Calculated properties

DFT-PBEsol run on half-Heusler MnPtSn (space group F-43m), at 6 GPa finished: volume = 18 Å^3/atom; vs experiment: MnPtSn (F-43m) at ambient pressure: volume = 20.48 Å³/atom (diffraction)
PET-OMat-S (machine-learned potential) run on GeScSbSe4 (space group I-4m2), -1.2% uniaxial strain along [001] finished: volume = 25 Å^3/atom
CHGNet 0.3.0 (machine-learned potential) run on chalcopyrite CuInS2 (space group I-42d) finished: volume = 22 Å^3/atom; vs experiment: volume = 21.04 Å³/atom (diffraction)
revTPSS run on wurtzite SiGe (space group P63mc) finished: volume = 21 Å^3/atom